According to DFT (r2SCAN), SnS2 (tin(IV) sulfide) (Fdd2, orthorhombic) has a mean electron effective mass of 0.38 m_e. According to DFT-PBE, Hf2Ti2NbN5 (Imm2, orthorhombic) (remark: doubtful: it includes the strain energy of another functional's geometry) has a formation energy of -1.66 eV/atom. According to MACE-MPA-0 (machine-learned potential), ferroelectric lithium tantalate has a volume of 10.9 Å³/atom. In experiments on LiTaO3 (R3c), the volume is 10.56 Å³/atom (diffraction). At the DFT-PBEsol level, RhPtAl2 (P4/mmm) shows a density of states within about 0.2 eV of the Fermi level of 0.411 states/eV per atom and a mean Fermi velocity of 6.018 10⁵ m/s. At the PET-MAD-S 1.6+D3(BJ) (machine-learned potential) level, a 2D sheet of MgZnCl4 (C2/m, monoclinic) (1 monolayer) shows a cleavage energy of 0.23 J/m2. At the DFT-PBEsol level, TaVC2 (P4/mmm) shows a density of states within about 0.4 eV of the Fermi level of 0.498 states/eV per atom. According to DFT (r2SCAN), a neutral O interstitial in VNbO4 (Imm2) (24-atom cell, from the pure elements) (remark: doubtful: it includes the strain energy of another functional's geometry) has a formation energy of -0.60 eV. According to DFT (r2SCAN), Nb4W4Al23Zn (I4/mmm, tetragonal) has a lattice constant a of 7.627 Å and a lattice constant c of 16.80 Å. At the PET-OMAD-S (machine-learned potential) level, S_As in Al4P3As (R3m, rhombohedral) (1 out of 4) shows a substitution energy of -1.01 eV. At the DFT (LDA) level, YPb3 (Pm-3m, cubic) (remark: doubtful: it includes the strain energy of another functional's geometry) shows a formation energy of -0.33 eV/atom. As measured, YPb3 (Pm-3m) has a formation enthalpy of -112.1 kJ/mol (direct isoperibol calorimetry). According to DFT-PBEsol, the (010) surface of PdPt2Co3O6 (C2/m) (4.2 Å film) has a density of states within about 0.2 eV of the Fermi level of 0.898 states/eV per atom, a spin polarisation near the Fermi level of -29.58 % and a largest spin moment on one atom of 1.529 μB. According to DFT-PBE, the (010) surface of M-type LuTaO4 (C2/c) (16.3 Å film) has a mean distance to the nearest neighbour of 1.939 Å, a distance between the film's outermost nuclei of 15.54 Å and a shortest distance between two atoms of 1.858 Å.